Simulation summary

Au2MgSiTe4 in I-4
functional: DFT-HSE06
formation energy: -0.31 eV per atom

In2Au3Sb5 in R3m
functional: DFT-PBEsol
formation energy: 0.12 eV per atom

HfNbSe3Te in P3m1
functional: optB88-vdW
formation energy: -0.99 eV per atom

InGa2 in I4/mmm
functional: DFT-PBEsol
formation energy: 0.04 eV per atom

CsBr3 in R-3m
functional: r²SCAN+rVV10+SOC
formation energy: -1.33 eV per atom
measured: CsBr3 (Pnma): formation enthalpy = -432.6 kJ/mol (298.15 K, National Bureau of Standards evaluation of measurements)

Ti2WAl3 in Cmmm
functional: N12
formation energy: -0.30 eV per atom

AgCuInGaTe4 in I-4
functional: PET-OMAD-S (machine-learned potential)
formation energy: -0.21 eV per atom

D022 TaPt3 in I4/mmm
functional: rSCAN
formation energy: -0.75 eV per atom

In2Al2N3As in Cm
functional: DFT-HSE06
formation energy: -0.38 eV per atom

CoIn2 in P4/mmm
functional: SevenNet-0 (machine-learned potential)
formation energy: 0.00 eV per atom

BaIn2SnO6 in R3
functional: DFT (LDA)
formation energy: -2.15 eV per atom

Zr4GaSiC2 in P-6m2
functional: PET-OMAD-S (machine-learned potential)
formation energy: -0.83 eV per atom

LaHgPO in P4/nmm
functional: DFT-PBEsol
formation energy: -1.68 eV per atom

Pd3Al in I4/mmm
functional: DFT (LDA)
formation energy: -0.63 eV per atom

ScSbTi4O11 in Cm
functional: optPBE-vdW
formation energy: -3.03 eV per atom

Ag2Au2Al in C2/m
functional: DFT (LDA)
formation energy: -0.22 eV per atom